With optB88-vdW, we obtain for Cs2MnFeS4 (space group Imm2) (remark: not the ground state; doubtful) an electronic DOS in a window of about ±0.2 eV centered on the Fermi energy of 0.309 states/eV per atom and a spin polarisation of the electronic states near the Fermi level of 4.62 %.
Calculations on orthorhombic Ta$_{3}$Al$_{5}$ (space group #47) with GGA-PBE yield an electronic DOS in a window of about ±0.2 eV centered on the Fermi energy of 0.504 states/eV per atom.
With PBE+D3(BJ), we obtain for Ag5CuSn2 (space group Pmm2) an electronic DOS in a window of about ±0.2 eV centered on the Fermi energy of 0.287 states/eV per atom.
Calculations on hexagonal ZrWS$_{4}$ (space group #187) (+2% (0001) biaxial strain) with GGA-PBEsol (remark: doubtful: the average over energy may be far from the value at the Fermi level itself, and can even change the other way) yield an electronic DOS in a window of about ±0.2 eV centered on the Fermi energy of 0.201 states/eV per atom.
Calculations on delta′-niobium(III) nitride with r²SCAN yield an electronic DOS in a window of about ±0.2 eV centered on the Fermi energy of 0.174 states/eV per atom, a polycrystalline shear modulus in the Voigt-Reuss-Hill approximation of 213.4 GPa, a polycrystalline Young's modulus (Hill) of 527.8 GPa, an elastic stiffness constant C$_{11}$ of 618.2 GPa, an elastic stiffness constant C$_{12}$ of 222.7 GPa and an elastic stiffness constant C$_{13}$ of 162.9 GPa. As measured, NbN (hexagonal epsilon-NbN, P63/mmc) has a shear modulus of 200.5 GPa (ceramic, 300 K, ultrasonic interferometry). As measured, NbN (phase not stated) has a Young's modulus of 493 GPa.
With GGA-PBE, we obtain for monoclinic Ta$_{2}$Nb$_{4}$C$_{3}$ (space group #12) (C2/m ordering, 50% unlike pairs) an electronic DOS in a window of about ±0.2 eV centered on the Fermi energy of 0.330 states/eV per atom.
Calculations on MnFePt2 (space group P4/mmm) with GGA-PBEsol (remark: not the ground state) yield an electronic DOS in a window of about ±0.2 eV centered on the Fermi energy of 0.703 states/eV per atom, a ⟨v$_{F}$⟩ of 4.337 10⁵ m/s, a spin polarisation of the electronic states near the Fermi level of -32.74 % and a maximum site-projected spin moment of 3.678 μB.
Calculations on rhombohedral ZrNbC$_{2}$ (space group #166) with LDA yield an electronic DOS in a window of about ±0.2 eV centered on the Fermi energy of 0.322 states/eV per atom and a ⟨v$_{F}$⟩ of 6.206 10⁵ m/s.
With revTPSS, we obtain for cubic NaLaTiTaO$_{6}$ (space group #216) (remark: doubtful) an electronic DOS in a window of about ±0.2 eV centered on the Fermi energy of 0.211 states/eV per atom.
With GGA-PBE, we obtain for B2 LiMg (space group #221) (external pressure of 6 GPa) an electronic DOS in a window of about ±0.2 eV centered on the Fermi energy of 0.386 states/eV per atom and a ⟨v$_{F}$⟩ of 9.325 10⁵ m/s.
Calculations on orthorhombic HfTa$_{2}$C$_{3}$ (space group #71) (-0.5% (001) biaxial strain) with r²SCAN yield an electronic DOS in a window of about ±0.2 eV centered on the Fermi energy of 0.262 states/eV per atom, a strain-induced change in total energy of 1.212 meV/atom and a mean in-plane stress (negative in compression) of -3.457 GPa.
Calculations on cubic sodium thallide (space group #227) with r2SCAN+SOC yield an electronic DOS in a window of about ±0.2 eV centered on the Fermi energy of 0.158 states/eV per atom and a ⟨v$_{F}$⟩ of 4.704 10⁵ m/s.
With GGA-PBEsol, we obtain for rhombohedral Li$_{4}$CoCuIn$_{2}$ (space group #160) an electronic DOS in a window of about ±0.2 eV centered on the Fermi energy of 0.530 states/eV per atom, a spin polarisation of the electronic states near the Fermi level of -16.03 % and a maximum site-projected spin moment of 0.302 μB.
Calculations on PdNi3Ag2Sn2 (space group Pm) (-0.75% biaxial strain in the (010) plane) with revPBE yield an electronic DOS in a window of about ±0.2 eV centered on the Fermi energy of 0.627 states/eV per atom, a strain-induced change in total energy of 0.898 meV/atom and a mean in-plane stress (negative in compression) of -1.152 GPa.
With r²SCAN, we obtain for orthorhombic SrPd (space group #63) (remark: doubtful) an electronic DOS in a window of about ±0.2 eV centered on the Fermi energy of 0.231 states/eV per atom.
With LDA, we obtain for MnCo2Pd (space group Pmm2) (on the lattice of MnCo2Ni) an electronic DOS in a window of about ±0.2 eV centered on the Fermi energy of 1.623 states/eV per atom, a ⟨v$_{F}$⟩ of 1.834 10⁵ m/s, a spin polarisation of the electronic states near the Fermi level of 14.35 % and a maximum site-projected spin moment of 1.469 μB.
Calculations on trigonal copper thiogallate (space group #156) (-1% (10$\bar{1}$0) biaxial strain) with LDA (remark: doubtful: the average over energy may be far from the value at the Fermi level itself, and can even change the other way) yield an electronic DOS in a window of about ±0.2 eV centered on the Fermi energy of 0.150 states/eV per atom.
With r²SCAN, we obtain for trigonal SrZnAl$_{2}$As (space group #156) an electronic DOS in a window of about ±0.2 eV centered on the Fermi energy of 0.242 states/eV per atom.
Calculations on corundum divanadium trioxide (space group #167) (+1.2% uniaxial strain parallel to [0001]) with GGA-PBEsol (remark: doubtful) yield an electronic DOS in a window of about ±0.2 eV centered on the Fermi energy of 0.307 states/eV per atom and a spin polarisation of the electronic states near the Fermi level of 5.72 %.
With GGA-PBEsol, we obtain for orthorhombic Pt$_{2}$NiSi$_{6}$ (space group #71) an electronic DOS in a window of about ±0.2 eV centered on the Fermi energy of 0.271 states/eV per atom.
Calculations on orthorhombic BaZrGe$_{2}$ (space group #31) (-1% uniaxial strain parallel to [010]) with rSCAN yield an electronic DOS in a window of about ±0.2 eV centered on the Fermi energy of 0.538 states/eV per atom.
Calculations on rhombohedral Li$_{4}$Au$_{2}$GePb (space group #160) with GGA-PBE yield an electronic DOS in a window of about ±0.2 eV centered on the Fermi energy of 0.257 states/eV per atom.
Calculations on trigonal CuNi$_{2}$O$_{3}$ (space group #164) with r²SCAN yield an electronic DOS in a window of about ±0.2 eV centered on the Fermi energy of 0.432 states/eV per atom, a spin polarisation of the electronic states near the Fermi level of 100 % and a maximum site-projected spin moment of 1.556 μB.
With GGA-PBEsol, we obtain for monoclinic TiTaPt$_{2}$Si$_{4}$ (space group #10) an electronic DOS in a window of about ±0.2 eV centered on the Fermi energy of 0.419 states/eV per atom.
With GGA-PBE, we obtain for cubic RuSi$_{2}$ (space group #225) (using the CoSi$_{2}$ cell parameters) an electronic DOS in a window of about ±0.2 eV centered on the Fermi energy of 0.596 states/eV per atom, a ⟨v$_{F}$⟩ of 6.538 10⁵ m/s, an elastic stiffness constant C$_{11}$ of 316.4 GPa, an elastic stiffness constant C$_{12}$ of 357.1 GPa and an elastic stiffness constant C$_{44}$ of -39.05 GPa.
Calculations on cubic columbium carbide with PW91 yield an electronic DOS in a window of about ±0.2 eV centered on the Fermi energy of 0.373 states/eV per atom and a ⟨v$_{F}$⟩ of 7.980 10⁵ m/s.
Calculations on orthorhombic Fe$_{2}$Co$_{2}$PdNi$_{3}$ (space group #25) with GGA-PBEsol yield an electronic DOS in a window of about ±0.2 eV centered on the Fermi energy of 0.754 states/eV per atom, a spin polarisation of the electronic states near the Fermi level of -57.32 % and a maximum site-projected spin moment of 2.912 μB.
Calculations on rhombohedral digallium trisulfide (space group #167) (using the In$_{2}$S$_{3}$ cell parameters) with r²SCAN (remark: doubtful) yield an electronic DOS in a window of about ±0.2 eV centered on the Fermi energy of 0.021 states/eV per atom.
With GGA-PBEsol, we obtain for Bi2TiAlO6 (space group Fm-3m) (at 3 GPa) (remark: doubtful) an electronic DOS in a window of about ±0.2 eV centered on the Fermi energy of 0.317 states/eV per atom.
Calculations on trigonal TaReS$_{2}$Se$_{2}$ (space group #156) with LDA yield an electronic DOS in a window of about ±0.2 eV centered on the Fermi energy of 0.736 states/eV per atom and a maximum site-projected spin moment of 0.000 μB.
Calculations on orthorhombic MnFe$_{3}$ (space group #65) with GGA-PBE (remark: doubtful) yield an electronic DOS in a window of about ±0.2 eV centered on the Fermi energy of 1.774 states/eV per atom and a ⟨v$_{F}$⟩ of 2.751 10⁵ m/s.
With GGA-PBE, we obtain for orthorhombic TiNbSi$_{2}$ (space group #71) (-0.5% (001) biaxial strain) an electronic DOS in a window of about ±0.2 eV centered on the Fermi energy of 0.482 states/eV per atom, a ⟨v$_{F}$⟩ of 5.451 10⁵ m/s, a strain-induced change in total energy of 0.445 meV/atom and a mean in-plane stress (negative in compression) of -0.877 GPa.